SnGe [R-3m], (0001) surface, 7.2 Å film, hydrogen-capped / PBE / nucleus-to-nucleus film thickness excluding hydrogen atoms: 4.170 Å / minimum interatomic distance excluding H atoms: 2.480 Å
KMgNiO6I [P312], (11-20) surface, 10.4 Å film / r²SCAN / mean NN distance: 1.953 Å / slab thickness between the outermost nuclei: 8.559 Å / minimum distance between any two atoms: 1.744 Å
tetragonal SrC2 [I4/mmm], (110) surface, 5.8 Å film / r²SCAN / VBM depth below vacuum: 4.85 eV
tetragonal SrBaIrO4 [I4mm] / PBEsol / length of lattice vector a: 3.952 Å / c: 12.96 Å / ρ_calc: 7.894 g/cc / mean NN distance: 2.162 Å / average distance between Ir and its 6 nearest neighbours: 2.009 Å
cubic InN [F-43m], (110) slab, 14.1-Å-thick slab / HSE06 / VBM depth below vacuum: 5.75 eV
monoclinic PdTe2 [C2/m] / PBE / density of electronic states g(E) within roughly 0.4 eV on either side of the Fermi level: 0.470 states/eV per atom
monoclinic In6AlGaN8 [Cm] / GFN1-xTB (tight binding) / cell volume per atom: 13.3 Å3/atom
rhombohedral Pb4SnSe4Te [R3m] / MACE-MPA-0 (machine-learned potential) / elastic stiffness c44: 29.32 GPa / Poisson's ratio (Hill): 0.287 / longitudinal acoustic velocity (polycrystalline average): 2.999 km s⁻¹ / isotropic aggregate VS: 1.639 km s⁻¹ / Debye temperature ΘD from the average sound velocity: 173.8 K [expt.: Pb0.8Sn0.2Se0.8Te0.2 (alloy, Fm-3m): Debye temperature 189.3 K (from elastic constants, from measured sound speeds)]
diamond-cubic Ge [Fd-3m], (111) slab, H-terminated 16.4 Å slab / r²SCAN / CBM depth below vacuum: 3.94 eV
triclinic Ti2NbVO8 [P1], H_i^0, 36 atoms per supercell / LDA / largest atomic shift in the host crystal: 0.498 Å
monoclinic TiSnS2Se2 [Cm], isolated sheet, thickness of 2 layers / LDA (remark: doubtful: it includes the strain energy of another functional's geometry) / cleavage energy: 0.18 J/m^2
monoclinic RuCoGeSi [P21] / PBEsol / magnetic moment per atom: 0.22 μ_B/atom
B3 MgSe, (110) slab, 10.5-Å-thick slab / PBEsol / VBM depth below vacuum: 6.21 eV
orthorhombic Li9BiSb2 [Immm] / PBEsol (remark: doubtful) / average electron effective mass: 0.36 m_0
pyrite-type OsSe2, Br_Se, 1 in every 16 substituted / PBE / ΔE_sub: 1.21 eV
ZrTi3O8 [C222] / PBE / length of lattice vector a: 5.448 Å / unit-cell edge length b: 10.02 Å / c: 5.455 Å
ε-Ti2N [P42/mnm], (100) surface, 5.0 Å film / r²SCAN / density of electronic states g(E) within roughly 0.2 eV on either side of the Fermi level: 1.414 states/eV per atom
tetragonal Sr2TiSnO6 [P4/mbm], (100) slab, 8.5-Å-thick slab / PBE / surface energy: 0.95 J/m^2
SiC2 [P-3m1], (11-20) surface, 4.4 Å film / WC (remark: doubtful: it includes the strain energy of another functional's geometry) / surface energy: 2.10 J/m^2
rocksalt SnSe, (110) slab, 18.9-Å-thick slab / HSE03 (remark: doubtful: the step to a band edge, which was taken from another method's bands, may not hold here) / calculated bandgap: 0.00 eV [expt.: bulk SnSe (orthorhombic (GeS-type, Pnma)): band gap 0.99 eV (single crystal, 20 K, x-polarised optical absorption)]
beta-AgMgSb [P4/nmm], Se substituting for Sb, 1 in 8 / PBE / ΔE_sub: -0.88 eV
MgO [Fm-3m] / PBEsol / length of lattice vector a: 4.210 Å / ρ_calc: 3.589 g/cc / mean NN distance: 2.105 Å / average distance between Mg and its 6 nearest neighbours: 2.105 Å [expt.: a = 4.208 Å, density 3.6 g/cm³ (periclase, specific gravity)]
rhombohedral TaMo4 [R-3m], (0001) slab, 13.7-Å-thick slab / PBE (remark: doubtful: it includes the strain energy of another functional's geometry) / surface energy: 2.95 J/m^2
monoclinic Co3NiSi4 [P21], (001) slab, 8.9-Å-thick slab / r²SCAN (remark: doubtful: it includes the strain energy of another functional's geometry) / surface energy: 1.57 J/m^2